## ilmenite sodium bismuthate(V)
optB88-vdW results
E_f: -1.27 eV atom⁻¹

## CsCl-type MnV
PET-OMat-S (machine-learned potential) results
E_f: -0.31 eV atom⁻¹

## trigonal Ga7InSe8 (space group P3m1), biaxial ε_∥ = -4.5%, (0001) plane
MACE-MPA-0+D3(BJ) (machine-learned potential) results
E_strain: 38.38 meV atom⁻¹
average in-plane stress (σ_xx + σ_yy)/2 (tensile > 0): -6.053 GPa

## ScCuCo2S4 (space group P4/mmm)
DFT-PBEsol results
net magnetization: 0.15 μ_B/atom

## orthorhombic K2MgO4Ti (space group Pmm2)
DFT-PBEsol results
cell volume per atom: 12.6 Å^3/atom

## B2 rubidium bromide
DFT-PBEsol results
remark: without LO-TO splitting
highest Γ-point phonon frequency: 75 cm^-1
lab value: RbBr (Fm-3m): highest zone-centre phonon = 88 cm⁻¹ (film, far-infrared transmission)

## PdFe5 (space group P-6m2), on the lattice of PdNi5
DFT-r2SCAN results
net magnetization: 2.37 μ_B/atom

## BaCdAsF (space group P4/nmm), +2% uniaxial strain along [001]
DFT-PBEsol results
mean strain normal to the load axis: -0.503 %

## hexagonal ZrN (zirconium mononitride) (space group P63/mmc), biaxial ε_∥ = -3%, (0001) plane
DFT-PBEsol results
cell parameter a: 3.070 angstrom
lattice parameter c: 5.533 angstrom
D_calc: 7.737 g cm⁻³
average nearest-neighbour interatomic distance: 2.248 angstrom
shortest Zr nearest-neighbour distance: 2.248 angstrom
maximum first-shell bond length around zirconium: 2.248 angstrom
lab value: unstrained ZrN (fcc, Fm-3m): density = 7.32 g/cm³

## MgZnSe2 (space group P4/mmm)
DFT-r2SCAN results
remark: doubtful
electronic DOS in a window of about ±0.2 eV centered on the Fermi energy: 0.071 states/eV per atom

## orthorhombic MnPd2 (space group Pnma), +0.5% uniaxial deformation along [001]
DFT-PBEsol results
net magnetization: 0.00 μ_B/atom

## MoO3 (molybdenum(VI) oxide), nanosheet, biaxial in-plane strain ε = +1%
DFT-PBEsol results
remark: doubtful
maximum first-shell bond length around molybdenum: 2.155 angstrom

## triclinic AgF6Sn (space group P-1), biaxially strained by +3% in the (001) plane, cell otherwise fixed
DFT (LDA) results
electronic DOS in a window of about ±0.2 eV centered on the Fermi energy: 0.613 states/eV per atom
E_strain: 1.464 meV atom⁻¹
average in-plane stress (σ_xx + σ_yy)/2 (tensile > 0): 1.336 GPa

## chalcopyrite copper gallium selenide, +0.5% uniaxial deformation along [110]
HSEsol results
calculated minimum vertical band gap: 1.250 eV
lab value: unstrained CuGaSe2 (chalcopyrite, I-42d): band gap = 1.7 eV (298 K)

## hexagonal CeNiSn (space group P63/mmc)
DFT-PBE results
cell volume per atom: 23.0 Å^3/atom
lab value: CeNiSn (Pnma): volume = 21.77 Å³/atom (diffraction)

## orthorhombic O4TiW (space group Cmmm), sheared by +3% between the [010] and [100] axes
DFT-PBE results
electronic DOS in a window of about ±0.2 eV centered on the Fermi energy: 0.639 states/eV per atom
E_strain: 1.326 meV atom⁻¹
shear component of the stress tensor: 1.403 GPa